DFT results

trigonal AlYCl6 (P312) / r²SCAN+rVV10 / volume: 26.3 Å³/atom
monoclinic CoScGeH2 (Cm), spin-paired calculation / r²SCAN+rVV10 / density: 5.70 g/cm³ / cohesive energy: 4.02 eV/atom / states at Fermi level: 0.309 per eV per atom
rhombohedral Gd2CBr (R-3m) / r²SCAN+rVV10 / largest atomic moment: 7.03 μB / magnetisation: 2.01 T / size of the spin polarisation at Fermi level: 22 % / lead of parallel spins over the best other order: 4.9 meV per magnetic atom
tetragonal KSiB5 (P4mm) / r²SCAN+rVV10 / calculated band gap: 0.33 eV
triclinic Al2Hg3Cl8 (P-1) / r²SCAN+D4 / volume: 29.5 Å³/atom [measured: Al2Hg3Cl8 (P21/c): volume = 28.89 Å³/atom (diffraction)]
CaCoC (P42/mmc), no spin / r²SCAN / density: 3.94 g/cm³ / cohesive energy: 4.60 eV/atom / states at Fermi level: 0.94 per eV per atom
hexagonal barium aluminum borate difluoride (P-62c) / HSE06 / calculated least direct gap: 8.40 eV [measured: optical gap = 7.52 eV (UV absorption edge)]
rhombohedral Co15W2La2 (R-3m) / the learned potential PET-OMATPES, at its own relaxed structure and not DFT's / volume in a learned potential, at its own relaxed structure: 13.51 Å³ per atom / formation energy in a learned potential, at its own relaxed structures: 0.054 eV per atom / energy above rivals in a learned potential, at its own relaxed structures: 91 meV per atom